Calculated properties

Compound & Symmetry & System & measured & Functional & Remark & Result \\
\hline
CuTiS$_{3}$ & P2$_{1}$/m, monoclinic & - & - & vdW-DF-C09 & - & density of states within about 0.2 eV of the Fermi level 0.348 states/eV per atom \\
WPtNi$_{2}$Al$_{4}$ & R3m, rhombohedral & - & - & TASK & - & density of states within about 0.2 eV of the Fermi level 0.482 states/eV per atom \\
δ-NbN & - & lattice parameters set to HfN values & - & MS-B86bl & doubtful & density of states within about 0.2 eV of the Fermi level 0.479 states/eV per atom \\
CoPdNi$_{4}$ & C2/m, monoclinic & +3% strain along the [100] axis, no transverse cell relaxation & - & PBEsol & - & density of states within about 0.2 eV of the Fermi level 1.404 states/eV per atom; spin polarisation near the Fermi level -76.98 %; largest spin moment on one atom 1.863 μB; energy relative to the unstrained cell 9.262 meV/atom; uniaxial stress, positive in tension 8.555 GPa \\
MgVRh$_{2}$ & Fm-3m, cubic & - & - & r2SCAN & - & density of states within about 0.2 eV of the Fermi level 0.967 states/eV per atom; mean Fermi velocity 1.979 10⁵ m/s; spin polarisation near the Fermi level 82.58 %; shear modulus (Hill average) 33.29 GPa; Young's modulus (Hill average) 94.20 GPa; elastic constant C11 202.0 GPa \\
CoPd & P4/nmm, tetragonal & - & CoPd (alloy, Fm-3m): ordered moment = 2 μB (for Co, neutron diffuse scattering) & HISS & - & density of states within about 0.2 eV of the Fermi level 0.430 states/eV per atom; spin polarisation near the Fermi level -48.45 %; largest spin moment on one atom 2.268 μB \\
Sr2IrO4 & I4/mmm & - & - & r2SCAN & - & density of states within about 0.2 eV of the Fermi level 0.511 states/eV per atom \\
Ta$_{2}$PtNiCu$_{2}$Al$_{2}$ & P-4m2, tetragonal & - & - & BEEF-vdW & - & density of states within about 0.2 eV of the Fermi level 0.460 states/eV per atom \\
Au$_{2}$Se & P-3m1, trigonal & - & - & PBEsol & - & density of states within about 0.2 eV of the Fermi level 0.532 states/eV per atom; mean Fermi velocity 8.676 10⁵ m/s \\
TiCu$_{5}$As & P4/mmm, tetragonal & lattice parameters set to TiNi$_{5}$As values & - & optPBE-vdW & - & density of states within about 0.2 eV of the Fermi level 0.664 states/eV per atom \\
Ni4ZnGaN2 & P-6m2 & - & - & r2SCAN+rVV10 & - & density of states within about 0.2 eV of the Fermi level 0.674 states/eV per atom \\
Nb$_{2}$TaMo & Fm-3m, cubic & - & - & HSEsol & - & density of states within about 0.2 eV of the Fermi level 0.865 states/eV per atom; mean Fermi velocity 7.430 10⁵ m/s \\
MnRu3Ga4 & P4/mmm & on the lattice of MnFe3Ga4 & - & AM05 & - & density of states within about 0.2 eV of the Fermi level 0.693 states/eV per atom; spin polarisation near the Fermi level -15.31 %; largest spin moment on one atom 2.009 μB \\
AgZn$_{5}$ & P4/mmm, tetragonal & - & - & LAK & - & density of states within about 0.2 eV of the Fermi level 0.253 states/eV per atom \\
Al2GaP2As & I4mm & +0.5% biaxial strain in the (110) plane & - & HSE03 & - & density of states within about 0.2 eV of the Fermi level 0.347 states/eV per atom \\
WCo4Al & F-43m & - & - & r2SCAN & - & density of states within about 0.2 eV of the Fermi level 1.166 states/eV per atom; spin polarisation near the Fermi level -16.47 % \\
SrWF$_{6}$ & Fm-3m, cubic & starting from the Fm-3m structure & - & r2SCAN & doubtful: the average over energy may be far from the value at the Fermi level itself, and can even change the other way & density of states within about 0.2 eV of the Fermi level 1.947 states/eV per atom \\
YbPt$_{3}$B$_{2}$ & P6/mmm, hexagonal & - & - & TPSS & - & density of states within about 0.2 eV of the Fermi level 0.280 states/eV per atom \\
In$_{5}$N$_{3}$As$_{2}$ & I4/mmm, tetragonal & pressure: 6 GPa & - & r2SCAN & doubtful: the k-mesh, or the interpolation on it, may be too coarse & density of states within about 0.2 eV of the Fermi level 0.307 states/eV per atom \\
Ba$_{2}$Ag$_{3}$Se$_{2}$P$_{2}$ & I4/mmm, tetragonal & - & - & HSE06 & - & density of states within about 0.2 eV of the Fermi level 0.151 states/eV per atom \\
V$_{3}$SnC & Cmcm, orthorhombic & - & - & r2SCAN & - & density of states within about 0.2 eV of the Fermi level 0.724 states/eV per atom \\
CoNi$_{3}$Sn$_{2}$ & P-3m1, trigonal & (0001) biaxial strain, ε$_{∥}$ = -3.6%, ε$_{⊥}$ = 0 & - & BEEF-vdW & - & density of states within about 0.2 eV of the Fermi level 0.614 states/eV per atom \\
HfZr$_{2}$NiSi$_{4}$ & Pm, monoclinic & - & - & MS2 & - & density of states within about 0.2 eV of the Fermi level 0.524 states/eV per atom \\
Mn$_{2}$B & I4/mcm, tetragonal & [100] axis strained uniaxially by -3% & - & r2SCAN & - & density of states within about 0.2 eV of the Fermi level 0.812 states/eV per atom; energy relative to the unstrained cell 11.45 meV/atom; uniaxial stress, positive in tension -14.41 GPa \\